Task: estimate the PW91 result for Ca$_6$CAs$_2$Te (space group P4/mmm, no. 123).
Answer: calculated band gap 0.00 eV

Q: What does LDA give for SnMgO$_2$ (space group P4mm, no. 99)?
A: The volume is 16.5 Å³/atom.

Task: estimate the MACE-MPA-0 (machine-learned potential) result for Sr2NbSnO6 (space group P4/mmm).
Answer: volume 13.9 Å³/atom

Q: What does SevenNet-l3i5 (machine-learned potential) give for BaNa$_4$CS (space group P$\bar{6}$m2, no. 187)?
A: The lowest optical phonon at the zone centre (negative if imaginary) is 32.59 cm⁻¹.

Q: What does SevenNet-0 (machine-learned potential) give for TiHfMgO$_5$ (space group Amm2, no. 38) (remark: without LO-TO splitting)?
A: The top optical phonon is 723 cm-1.

Task: estimate the PBEsol result for AlInAsP (space group Pmm2, no. 25) (-2% biaxial strain in the (001) plane).
Answer: lattice constant a 3.985 Å, lattice constant b 4.010 Å, lattice constant c 5.890 Å, density 4.369 g/cm³, mean distance to the nearest neighbour 2.435 Å and shortest distance from As to its first shell of neighbours 2.445 Å

Q: What does r2SCAN give for SnPbTe$_2$ (space group Pmm2, no. 25)?
A: The lowest optical phonon at the zone centre (negative if imaginary) is -38.36 cm⁻¹.

Task: estimate the SCAN result for AgHg2GaS4 (space group Pmn21).
Answer: calculated band gap 0.46 eV

Task: estimate the HSE06 result for neodymium monosulfide (space group Fm$\bar{3}$m, no. 225) (+2.4% uniaxial strain along [001], other dimensions held).
Answer: calculated band gap 0.00 eV
Experiment gives unstrained NdS (NaCl type, Fm-3m) a band gap of 0 eV (a metal, no gap).

Task: estimate the r2SCAN result for delta′-niobium nitride (space group P6$_3$/mmc, no. 194) (+3% biaxial strain in the (0001) plane, other dimensions held).
Answer: mean distance to the nearest neighbour 2.251 Å, shortest distance from N to its first shell of neighbours 2.251 Å and longest distance from N to its first shell of neighbours 2.251 Å

Task: estimate the r²SCAN+rVV10 result for HfSSe (space group C2/m, no. 12) (at 6 GPa).
Answer: volume 21.2 Å³/atom

Q: What does SevenNet-l3i5 (machine-learned potential) give for SnF2 (space group Fm-3m)?
A: The energy of formation is -2.25 eV/atom.
In experiments on SnF2 (C2/c), the formation enthalpy is -648.5 kJ/mol (298.15 K).

Task: estimate the HSE06@PBE result for MgI2O6 (space group P21).
Answer: calculated smallest direct gap 4.878 eV

Q: What does vdW-DF give for NiAs-type barium oxide (space group P6$_3$/mmc, no. 194) (-2.4% uniaxial strain along [1-100])?
A: The hole mass (harmonic mean over directions) is 0.814 m_e, the energy relative to the unstrained cell is 2.981 meV/atom and the uniaxial stress, positive in tension is -1.831 GPa.

Task: estimate the PBE result for GeTaCSn (space group Pmm2, no. 25) (at 5 GPa).
Answer: lattice constant a 3.228 Å, lattice constant b 3.711 Å, lattice constant c 6.360 Å, density 8.376 g/cm³, mean distance to the nearest neighbour 2.232 Å and shortest distance from Ta to its first shell of neighbours 2.061 Å

Task: estimate the MACE-MPA-0 (machine-learned potential) result for HfTaNi6 (space group P-6m2).
Answer: bulk modulus 205 GPa

Q: What does PET-OMat-S (machine-learned potential) give for YScPb (space group I4/mmm) (on the lattice of YScGe) (remark: without LO-TO splitting)?
A: The top optical phonon is 250 cm-1.

Q: What does PBE+U give for CrAsPO7 (space group P21)?
A: The net moment is 0.20 μB/atom.

Q: What does PBEsol give for Sr2TiPbO6 (space group P4/mmm) (remark: doubtful)?
A: The mean electronic relative permittivity is 5.823.

Task: estimate the PBE result for Ca$_3$PI$_3$ (space group Pm$\bar{3}$m, no. 221) (remark: without LO-TO splitting).
Answer: top optical phonon 186 cm-1

Task: estimate the PBE result for NiCoFe (space group I4mm, no. 107) (at 8 GPa).
Answer: net moment 1.60 μB/atom
Experiment gives Fe0.333Co0.333Ni0.333 (alloy, Fm-3m) at ambient pressure a saturation moment per atom of 1.702 μB (5 K, SQUID magnetometry).

Task: estimate the PBEsol result for MoZrSiGe (space group Pmmm, no. 47).
Answer: volume 16.2 Å³/atom

Task: estimate the PBE result for Zn$_2$Mg$_2$CaBa (space group Amm2, no. 38) (+2% biaxial strain in the (100) plane) (remark: doubtful).
Answer: energy relative to the unstrained cell 3.025 meV/atom

Task: estimate the GFN1-xTB (tight binding) result for titanium dioxide (space group P3$_2$21, no. 154) (+1.6% uniaxial strain along [1-100], other dimensions held) (remark: doubtful).
Answer: mean electron mass 2.02 m_e
Experimentally, unstrained TiO2 (anatase, I41/amd) has an electron mass of 1 m_e (single crystal).

Task: estimate the PBE+U result for Rb2Ni3SnF12 (space group R-3m).
Answer: net moment 0.11 μB/atom

Task: estimate the LDA result for Al$_2$NiRu (space group P4/mmm, no. 123) (+3.6% uniaxial strain along [001]).
Answer: density of states at the Fermi level 0.349 states/eV per atom, mean Fermi velocity 5.452 10⁵ m/s, energy relative to the unstrained cell 12.26 meV/atom and uniaxial stress, positive in tension 8.464 GPa

Q: What does PBEsol give for Mo$_2$TlScO$_8$ (space group P$\bar{3}$m1, no. 164) (+1.2% uniaxial strain along [0001])?
A: The mean transverse strain is -0.171 %.

Task: estimate the HSE06@PBE result for a 2D slab of magnesium iodide (-0.8% uniaxial strain in its plane, at right angles to a shortest lattice vector).
Answer: ionization energy 6.89 eV

Q: What does PBEsol give for Sn5SSe4 (space group R-3m) (+0.5% biaxial strain in the (0001) plane)?
A: The volume is 25.9 Å³/atom.

Task: estimate the r2SCAN result for GaIn$_3$Se$_4$ (space group Cmmm, no. 65).
Answer: density of states within about 0.2 eV of the Fermi level 0.360 states/eV per atom

Task: estimate the PBE result for ZrSi$_2$O$_6$ (space group C222, no. 21) (remark: doubtful: it includes the strain energy of another functional's geometry).
Answer: energy of formation -2.96 eV/atom

Task: estimate the PBE result for MnCuZnAl (space group P4mm).
Answer: volume 13.2 Å³/atom